Formula, Space group, Case, Theory, Remark, Result, lab value
RuAsP, Pmn2_1, -, TPSS, -, hole mass (harmonic mean over directions) 0.305 m_e, -
Ru3LiSi2 (ruthenium lithium silicide), P4/mmm, lattice parameters set to Ru3ZnSi2 values, SCAN, -, density of states within about 0.2 eV of the Fermi level 0.675 states/eV per atom, -
Ga3SbN3As, P3m1, -, DFT-LDA, -, lowest optical phonon at the zone centre (negative if imaginary) 43.58 cm⁻¹, -
CdF2 (cadmium fluoride), P4_2/mnm, -, TPSSh, -, theoretical band gap 4.24 eV, CdF2 (Fm-3m): optical gap 8.0 eV (reflection spectroscopy)
NiAs-type AlAs, -, (0001) plane strained biaxially by -1.2%, DFT-LDA, -, lowest optical phonon at the zone centre (negative if imaginary) 152.1 cm⁻¹, -
Zn2SnO4 (zinc tin oxide), Imma, -, r2SCAN meta-GGA, -, lowest optical phonon at the zone centre (negative if imaginary) 92.20 cm⁻¹, -
BaSr2S3, Immm, -, PET-OMat-S (machine-learned potential), -, bulk modulus 45 GPa, -
GaAl4SbAs4, Imm2, at a pressure of 6 GPa, HSE06 hybrid DFT, -, theoretical band gap 1.31 eV, -
BaC2, C2/c, -, HSE06 hybrid DFT, -, theoretical band gap 3.58 eV, -
Na3H2F, Immm, at a pressure of 1.5 GPa, MACE-MPA-0 (machine-learned potential), -, lowest optical phonon at the zone centre (negative if imaginary) 135.2 cm⁻¹, -
Sr3Mn2O8, R-3m, -, PBEsol+DMFT, -, largest lasting moment of a d shell in the paramagnet 1.797 μB; largest instantaneous moment of a d shell 2.282 μB, -
3R-NbS2, R3m, shear strain of +3% between the [11-20] and [0001] directions, r²SCAN+D3(BJ)-ATM, -, theoretical band gap 0.00 eV, "unstrained NbS2 (phase not stated): band gap 0 eV (a metal, no gap)"
Nb3Zn, Pm-3m, -, HSE06 hybrid DFT, doubtful: the cell is unstable against strain in DFT, elastic constant C11 33.15 GPa; elastic constant C12 228.1 GPa; elastic constant C44 17.38 GPa, -
CaMg2PAs, P3m1, -, r2SCAN meta-GGA, -, lowest optical phonon at the zone centre (negative if imaginary) 138.2 cm⁻¹; mean lattice thermal conductivity at 300 K 6.211 W/(m K); lattice thermal conductivity across the c axis at 300 K 6.826 W/(m K); lattice thermal conductivity along the c axis at 300 K 4.981 W/(m K); mean lattice thermal conductivity at 300 K with a single isotope of each element 6.322 W/(m K), -
AlBP2, P-4m2, -, TPSSh, -, theoretical band gap 1.30 eV, -
CsRb2Br3F6, C2/m, -, mBEEF, -, energy of formation -2.00 eV per atom, -
Ca-Sr-Zn compound CaSr3Zn2, P4mm, -, GGA-PBEsol, without LO-TO splitting, top optical phonon 154 cm⁻¹, -
BaMgAg2V2O8, P-3, +0.75% uniaxial strain along [1-100], r2SCAN meta-GGA, -, lowest optical phonon at the zone centre (negative if imaginary) 48.98 cm⁻¹, -
Ni-Au-Sn compound NiAuSn4, P4/mmm, -, SOGGA, -, volume 22.0 Å³ per atom, -
TaTiSi (tantalum titanium silicide), Cmcm, -, BLYP, -, theoretical band gap 0.00 eV, -
HfW2Si2C5, R3m, -, r2SCAN meta-GGA, -, lowest optical phonon at the zone centre (negative if imaginary) 19.56 cm⁻¹, -
Ag2CdI4 (silver cadmium iodide), I-42m, (100) plane strained biaxially by -1.2%, OFR2, -, theoretical smallest direct gap 1.873 eV, -
Mg2Sn4S5Se, Pmm2, -, MACE-MPA-0 (machine-learned potential), -, energy of formation -0.68 eV per atom, -
VCrNi8, P4/m, +2.4% biaxial strain in the (001) plane, HSE06 hybrid DFT, -, theoretical band gap 0.00 eV, -
BaSrZnB2O6, Cm, -, r²SCAN+D3(BJ), -, hole mass (harmonic mean over directions) 1.267 m_e, -
TaTiGe (tantalum titanium germanide), Fmmm, -, PET-MAD-S 1.6 (machine-learned potential), -, volume 16.4 Å³ per atom, -
Ba2Mg2As2O, I4/mmm, -, HSE06 hybrid DFT, -, volume 23.7 Å³ per atom, -
WSTe, R3m, (0001) plane strained biaxially by -1%, r²SCAN+rVV10, -, "energy relative to the unstrained cell 3.120 meV/atom; mean in-plane stress, positive in tension -2.284 GPa", -
MoCu2, I4/mmm, -, GGA-PBEsol, -, elastic Debye temperature 391.3 K, -
PdSnSb2 (palladium tin antimonide), Cmmm, -, r²SCAN-L, -, density of states within about 0.2 eV of the Fermi level 0.577 states/eV per atom; mean Fermi velocity 7.337 10⁵ m/s, -
HfZrRu2Bi2, P-4m2, -, PET-OMAD-S (machine-learned potential), without LO-TO splitting, top optical phonon 185 cm⁻¹, -
chalcopyrite MgSiAs2, -, -, GGA-PBEsol, -, volume 23.3 Å³ per atom, -